Computed values

[r2SCAN+D4] Zr3Te4 [P-3m1]: atomic volume = 26.8 Å3/atom
[r2SCAN+rVV10] Ag2Cd3SiSe6 [Cc, No. 9]: atomic volume = 24.9 Å3/atom
[r2SCAN+U] Cs4Li3Fe2Cr3O16 [P3, No. 143]: atomic volume = 18.0 Å3/atom
[r2SCAN+U] Ca2CrVO6 [P21/c, No. 14]: atomic volume = 10.6 Å3/atom
[r2SCANh] GeTe [R-3m, No. 166]: atomic volume = 30.7 Å3/atom [measured: GeTe (Fm-3m): volume = 27.27 Å³/atom (diffraction)]
[r2SCAN+rVV10] Ca(OH)Br [P63mc]: atomic volume = 17.0 Å3/atom
[r²SCAN] KGe2AsTe [P42, No. 77]: atomic volume = 29.3 Å3/atom
[r²SCAN] ScMgTiB6 [P6/mmm, No. 191]: atomic volume = 9.3 Å3/atom
[rev-vdW-DF2] BaCa2Bi3 [Cmmm]: atomic volume = 48.5 Å3/atom
[r²SCAN] LaNiAsO6 [P-6c2, No. 188]: atomic volume = 12.0 Å3/atom
[r²SCAN] Ta5Pd3Se [P4/nmm]: atomic volume = 17.5 Å3/atom
[r2SCAN+U] Lu4HfTi3O14 [Cm, No. 8]: atomic volume = 11.9 Å3/atom
[r2SCAN+rVV10] Ra6Pt2TlBi [Pmc21, No. 26]: atomic volume = 44.9 Å3/atom
[r²SCAN] TaMoN [P4/nmm, No. 129]: atomic volume = 12.3 Å3/atom [measured: volume = 12.34 Å³/atom (diffraction)]
[r2SCAN+rVV10] PbCuCrS3 [Pnma, No. 62]: atomic volume = 18.7 Å3/atom
[r2SCAN+U] Cu2NiTiO4 [P2/m, No. 10]: atomic volume = 11.2 Å3/atom
[r²SCAN] LuScAl6 [Fm-3m, No. 225]: atomic volume = 17.5 Å3/atom
[r2SCAN+rVV10] Sb2Se2S [P63mc]: atomic volume = 26.3 Å3/atom
[r²SCAN] TlGeTe2 [P21/c, No. 14]: atomic volume = 37.1 Å3/atom
[r²SCAN] HfSnO4 [P-421m, No. 113]: atomic volume = 12.4 Å3/atom
[r²SCAN] LaRuRhB2 [F222, No. 22]: atomic volume = 15.1 Å3/atom
[r2SCAN+U] KNiO2 [P212121, No. 19]: atomic volume = 14.8 Å3/atom
[r2SCAN+rVV10] BaCd4Se2S3 [P-4m2, No. 115]: atomic volume = 26.7 Å3/atom
[r²SCAN] YCo3O6 [Pnma, No. 62]: atomic volume = 9.6 Å3/atom
[r²SCAN] Ca3MgGeN4 [Pnna, No. 52]: atomic volume = 14.3 Å3/atom
[r²SCAN] Er2NiH6 [I4/mmm, No. 139]: atomic volume = 8.4 Å3/atom
[r²SCAN] cubic perovskite BaZrO3: atomic volume = 14.9 Å3/atom [measured: volume = 14.73 Å³/atom (diffraction)]
[optB88-vdW] B3AsSe2 [R3m, No. 160]: atomic volume = 15.8 Å3/atom
[PBEsol] Ca2Y [I4/mmm]: atomic volume = 36.7 Å3/atom
[r2SCAN+U] Cu2MnTi2O8 [C2, No. 5]: atomic volume = 10.7 Å3/atom
[r²SCAN] Li3Nd3Te2O12 [Ia-3d, No. 230]: atomic volume = 12.4 Å3/atom
[r2SCAN+rVV10] CoFeO2(OH)2 [C2/m, No. 12]: atomic volume = 8.3 Å3/atom